ε-dititanium nitride
functional: PBEsol
heat of formation: -1.5 eV per atom
experiment: formation enthalpy -397.4 kJ/mol (handbook value quoted as experimental)

InGa4BP6 [P3m1]
functional: r2SCAN+D3(BJ)
heat of formation: -0.3 eV per atom

tantalum tungsten titanium silicide TaWTi$_2$Si$_4$ [Pmm2, no. 25]
functional: MS-PBEl
remark: doubtful: it includes the strain energy of another functional's geometry
heat of formation: -0.3 eV per atom

Au$_3$SF$_2$ [Immm, no. 71]
functional: r2SCAN+D3(BJ)-ATM
heat of formation: -0.4 eV per atom

magnesium aluminum selenide MgAl$_2$Se$_4$ [Cccm, no. 66]
functional: TPSS
remark: doubtful: it includes the strain energy of another functional's geometry
heat of formation: -0.9 eV per atom

magnesium zinc tungsten oxide MgZn$_3$W$_4$O$_{16}$ [P2, no. 3]
functional: LDA
remark: doubtful: it includes the strain energy of another functional's geometry
heat of formation: -2.4 eV per atom

Mn$_2$CSb [P6$_3$/mmc, no. 194]
functional: PBEsol
heat of formation: 0.1 eV per atom

Cd$_2$Zn$_2$SSe$_3$ [Amm2, no. 38]
functional: r2SCAN+SOC
heat of formation: -0.8 eV per atom

platinum manganese [Pmma, no. 51]
functional: MACE-MPA-0 (machine-learned potential)
remark: not the ground state
heat of formation: -0.4 eV per atom

In$_2$BN$_2$P [Imm2, no. 44]
functional: PET-OMat-S (machine-learned potential)
heat of formation: -0.1 eV per atom

CdZnAl4O8 [R3m]
functional: HSE06
heat of formation: -2.5 eV per atom

Sc$_6$SiGeC$_2$ [Fm$\bar{3}$m, no. 225]
functional: HSE06
heat of formation: -0.8 eV per atom

titanium molybdenum boride Ti$_2$MoB$_6$ [P6/mmm, no. 191]
functional: PBEsol
heat of formation: -0.9 eV per atom

intermetallic V$_2$FeNi$_9$ [Immm, no. 71]
functional: PBEsol
heat of formation: -0.2 eV per atom

Hf2CS [R3m]
functional: LDA
heat of formation: -1.5 eV per atom

Li$_3$PS$_3$ [R3m, no. 160]
functional: r2SCAN
heat of formation: -1.1 eV per atom

Al$_4$NP$_2$As [Pmm2, no. 25]
functional: TM
heat of formation: -0.5 eV per atom

HfCuGe [P4/nmm]
functional: r2SCAN
heat of formation: -0.5 eV per atom

HfNbCN [Pmma]
functional: r2SCAN
heat of formation: -1.1 eV per atom

Pb$_3$HgSTe$_3$ [Pm, no. 6]
functional: LDA
remark: doubtful: it includes the strain energy of another functional's geometry
heat of formation: -0.2 eV per atom

Hf2Pt2ZnHg [C2/m]
functional: optB86b-vdW
remark: doubtful: it includes the strain energy of another functional's geometry
heat of formation: -0.7 eV per atom

intermetallic YSc$_2$Rh$_3$ [P4/mmm, no. 123]
functional: PET-OMAD-S (machine-learned potential)
heat of formation: -0.9 eV per atom

ThCr2Si2-type BaRh$_2$As$_2$
functional: mBEEF
remark: doubtful: it includes the strain energy of another functional's geometry
heat of formation: -1.0 eV per atom

ε-indium monoselenide [P$\bar{6}$m2, no. 187]
functional: r2SCAN+rVV10
remark: doubtful: it includes the strain energy of another functional's geometry
heat of formation: -0.7 eV per atom
experiment: InSe (rhombohedral, R3m): formation enthalpy -118 kJ/mol (298 K)